Computed values

With GGA-PBE, we obtain for WSiC2 [P3m1, no. 156] (P3m1 order with 25% unlike pairs) (remark: doubtful: it includes the strain energy of another functional's geometry) a ΔE relative to the P63mc configuration of -91.26 meV per atom. With GGA-PBE, we obtain for B2 TiCu (started as CsCl type) a Fermi velocity averaged over the Fermi surface of 3.031 10⁵ m/s, a maximum site-projected spin moment of 0.631 Bohr magnetons and an energy relative to the CuPt-type phase of -161.5 meV per atom. Experiment gives unstrained SiO2 (P3221) a highest zone-centre phonon of 1157 cm⁻¹ (1.5 K, infrared reflectivity fit). Calculations on alpha-quartz SiO2 [P3121] (+2.25% biaxial strain in the (0001) plane, other dimensions held) with non-SCC DFTB (tight binding) (remark: without LO-TO splitting) yield a maximum zone-center phonon frequency (no LO-TO splitting) of 1189 1/cm. With CHGNet 0.3.0 (machine-learned potential), we obtain for Li5CdAg6Sn4 [Fmm2] (-3% uniaxial strain along [001]) a V/N of 18.8 Å3/atom. Calculations on CuZn3O4 [Cm, no. 8] with GGA-PBEsol yield a V/N of 11.7 Å3/atom. With PBE+U, we obtain for CuFeNi4O8 [F-43m, no. 216] a V/N of 10.3 Å3/atom. With GGA-PBE, we obtain for Sr2ZrSnO6 [P4/m, no. 83] a hole effective mass (harmonic mean over directions) of 1.181 m₀. Calculations on Al3PSb2 [Imm2, no. 44] (on the lattice of Ga3PSb2) with DFT-LDA yield a VRH shear modulus G of 37.11 GPa, a VRH Young's modulus of 94.62 GPa, an isotropic Poisson ratio (VRH) of 0.275, a longitudinal acoustic velocity (polycrystalline average) of 5.491 km/s and a vt (polycrystal) of 3.059 km/s. With HSE, we obtain for a sheet of ordered WS1.5Se0.5 (+1% uniaxial strain along a shortest lattice vector) a computed Eg^dir of 2.244 eV. With GGA-PBE, we obtain for YSc3In2N6 [Cm, no. 8] (-2.25% uniaxial strain along [100]) (remark: doubtful) an electron band mass of 0.37 m₀. Calculations on ordered Sb0.5As2.5Ga2 [I-4, no. 82] with revTPSS yield a V/N of 24.9 Å3/atom. With HSE06@PBE, we obtain for BaSr2Cl6 [P-6, no. 174] (-4.5% biaxial strain in the (0001) plane) a computed band gap of 6.28 eV.